Calculated properties

Lu2LaAlO6 in I4/m
functional: PBEsol
m_e*: 0.34 m_0

cubic TaMoW2 in F-43m
functional: rev-vdW-DF2
heat of formation: -0.1 eV atom⁻¹

VTiCN in P4/mmm
functional: PBEsol
remark: without LO-TO splitting
highest optical phonon frequency at Γ: 646 cm^-1

monoclinic Sr3Ti4Mn2O15 in C2/m
functional: PBE+U
lattice parameter along the a axis: 16.67 Å
unit cell dimension b: 3.855 Å
unit-cell edge length c: 9.487 Å
conventional unit cell angle β: 102.5 degrees

trigonal MgCu2SiO4 in P-3m1
functional: PBE
lattice parameter along the a axis: 2.956 Å
unit-cell edge length c: 11.66 Å
calculated density: 4.580 g/cc
average distance from each atom to its closest neighbor: 1.862 Å
shortest Mg–neighbor distance in the first coordination shell: 2.038 Å
longest center-to-vertex distance in the Mg coordination polyhedron: 2.038 Å

InGaAlP3 in P3m1
functional: PET-OMat-S (machine-learned potential)
min. optical phonon freq. at Γ (imag. as negative): 58.14 cm^-1

monoclinic iron thiophosphate in C2/m, under biaxial strain of +2.25% in the (001) plane
functional: rVV10
largest local magnetic moment (spin contribution): 3.363 μB
strain-induced change in total energy: 8.556 meV per atom
average in-plane normal stress (+ tensile, − compressive): 2.988 GPa
measured: unstrained FePS3 (monoclinic layered, C2/m): ordered moment = 4.52 μB (single crystal, for Fe, 2 K, single-crystal neutron diffraction)

rhombohedral Co3NiSi8 in R-3m, under biaxial strain of -3% in the (0001) plane
functional: PBE+D2
N(E) within ~0.4 eV of E_F: 0.256 states/eV per atom

tetragonal ordered SrZr0.5Ti0.5O3 in P4mm
functional: MACE-MPA-0 (machine-learned potential)
atomic volume: 14 Å³/atom

orthorhombic VWGeSi3 in Amm2
functional: PET-OMAD-S (machine-learned potential)
heat of formation: -0.4 eV atom⁻¹

monoclinic ScCu2InO4 in C2/m, +1.5% axial strain along [001] at fixed cross-section
functional: r2SCAN
strain-induced change in total energy: 1.542 meV per atom
σ (uniaxial, tension positive): 2.807 GPa

monoclinic ordered Zn0.5Cd0.5Sc2Se4 in C2
functional: PBEsol
calculated density: 4.225 g/cc
average distance from each atom to its closest neighbor: 2.519 Å
lattice parameter along the a axis: 8.243 Å
unit cell dimension b: 11.69 Å
unit-cell edge length c: 8.075 Å
conventional unit cell angle β: 90.77 degrees

orthorhombic Sc3NiC4 in Immm
functional: PBEsol
atomic volume: 11 Å³/atom

orthorhombic Ag5CuSn2 in Pmm2
functional: MACE-MPA-0 (machine-learned potential)
VRH shear modulus G: 17.93 GPa
Young's modulus E in the Hill approximation: 49.45 GPa

1T-SnSe2 in P-3m1, -1% uniaxial strain along [1-100]
functional: rev-vdW-DF2
min. optical phonon freq. at Γ (imag. as negative): 119.6 cm^-1

hexagonal tungsten(IV) sulfide in P63/mmc, under biaxial strain of -2.4% in the (0001) plane
functional: GW (G0W0@LDA)
calculated energy band gap: 1.4 eV
measured: unstrained WS2 (2H, P63/mmc): band gap = 1.4 eV (bulk, indirect)

trigonal PbMgSeTe in P3m1, in the PbCdSeTe lattice
functional: WC
m_e*: 0.40 m_0

tetragonal potassium tetrafluoroargentate(II) in I4/mmm
functional: PET-MAD-S 1.6 (machine-learned potential)
B_0: 45 GPa

2H-tantalum disulphide, under 1.5 GPa pressure
functional: PBE+rVV10L
N(E) within ~0.2 eV of E_F: 0.748 states/eV per atom

rhombohedral ZrSn3S8 in R-3m, under biaxial strain of +0.75% in the (0001) plane
functional: PBE
strain-induced change in total energy: 0.716 meV per atom
average in-plane normal stress (+ tensile, − compressive): 0.614 GPa

monoclinic dicobalt silicate in P21/c
functional: PBE+U
total magnetic moment per atom: 0.0 μ_B/atom

MgSiNi3 in Pm-3m
functional: vdW-DF2
atomic volume: 16 Å³/atom

triclinic Sn2Si4CGe5 in P1, under +3% shear between [001] and [010]
functional: GFN1-xTB (tight binding)
strain-induced change in total energy: 2.197 meV per atom
shearing stress: 1.068 GPa

orthorhombic HfSnO4 in Cmmm, under biaxial strain of +0.8% in the (010) plane
functional: HSE06@PBE
calculated minimum direct energy gap: 4.017 eV

rock-salt NaCl in Fm-3m, +3% uniaxial strain along [111], other dimensions held
functional: PBE+D3
strain-induced change in total energy: 2.370 meV per atom
σ (uniaxial, tension positive): 1.189 GPa

trigonal ordered VSe1.5Te0.5 in P3m1, in the Ta2Se3Te lattice
functional: PBE+D3(BJ)
total magnetic moment per atom: 0.3 μ_B/atom

hexagonal LiO in P63/mmc, +1% uniaxial strain along [11-20]
functional: PBEsol
strain-induced change in total energy: 0.235 meV per atom
σ (uniaxial, tension positive): 1.496 GPa

tetragonal lead metastannate in I4/m, under biaxial strain of -3% in the (001) plane
functional: SevenNet-l3i5 (machine-learned potential)
strain-induced change in total energy: 5.761 meV per atom
average in-plane normal stress (+ tensile, − compressive): -1.790 GPa

tetragonal ordered Hf0.5Zr0.25Ti0.25O2 in P-42m
functional: PBEsol
remark: without LO-TO splitting
highest optical phonon frequency at Γ: 729 cm^-1

monoclinic SnSi6C in Cm
functional: PET-OMat-S (machine-learned potential)
VRH shear modulus G: 52.76 GPa
Young's modulus E in the Hill approximation: 132.5 GPa
Hill-averaged Poisson ratio: 0.256
aggregate compressional wave velocity V_P: 6.971 km/s
polycrystalline shear wave velocity: 3.993 km/s
elastic Debye temperature θ_D: 497.0 K

CaMnBi2 in P4/nmm
functional: PBEsol
lattice parameter along the a axis: 4.447 Å
unit-cell edge length c: 10.53 Å
calculated density: 8.179 g/cc
average distance from each atom to its closest neighbor: 3.003 Å
measured: a = 4.5, c = 11.08 Å

Ge4S5Se3 in P3m1
functional: PBE+D3(BJ)
calculated energy band gap: 0.0 eV